Calculated properties

When the (0001) surface of 1T-TiTe2 (space group P-3m1) is calculated with r²SCAN+rVV10, the work function is 5.03 eV. Experiment gives TiTe2 (1T-CdI2 type, P-3m1) a work function of 5.5 eV ((001) face, very-low-energy electron diffraction). When the (110) surface of Pu2AlSi2 (space group Immm) is calculated with DFT (r2SCAN), the work function is 4.14 eV.